| Compound | Space group | Case | Method | Remark | Volume [Å³ per atom] | experimental value |
|---|---|---|---|---|---|---|
| monoclinic Ca4AlCo3O10 | Cm | - | r2SCAN meta-GGA | - | 11.7 | - |
| monoclinic Zr3Ti6CN2 | C2/m | - | HSE03 | - | 15.2 | - |
| TiTeSe2S2 | P-1 | +3.6% biaxial strain in the (100) plane | HSE06+D3(BJ) | - | 23.3 | - |
| hexagonal TiS2 | P63mc | ε_biax = +0.8% in the (0001) plane | DFT-LDA | - | 18.0 | unstrained TiS2 (C2/m): volume = 39.12 Å³/atom (diffraction) |
| Zr2S | P63/mmc | - | LAK | - | 21.2 | - |
| orthorhombic ordered Be2Zr0.5Ti0.5 | Immm | ε_biax = -0.5% in the (001) plane | PET-MAD-S 1.6 (machine-learned potential) | - | 12.6 | - |
| orthorhombic Cr4N | Cmmm | at 5 GPa | WC | - | 10.1 | - |
| tetragonal ordered Sn0.5Si0.5O2 | I-4 | ε_[100] = -1.2%, uniaxial | DFT-LDA | - | 15.8 | - |
| rhombohedral ordered MgSe0.5Te0.5 | R-3m | - | PET-MAD-S 1.6 (machine-learned potential) | - | 23.3 | - |
| tetragonal MnGaGe | P4/nmm | - | HSE12s | doubtful | 18.4 | - |
| Mg2SnHg3Se3Te3 | Cm | - | r2SCAN meta-GGA | - | 32.0 | - |
| HfMoS3Te | P3m1 | at 4 GPa | rev-vdW-DF2 | - | 19.8 | - |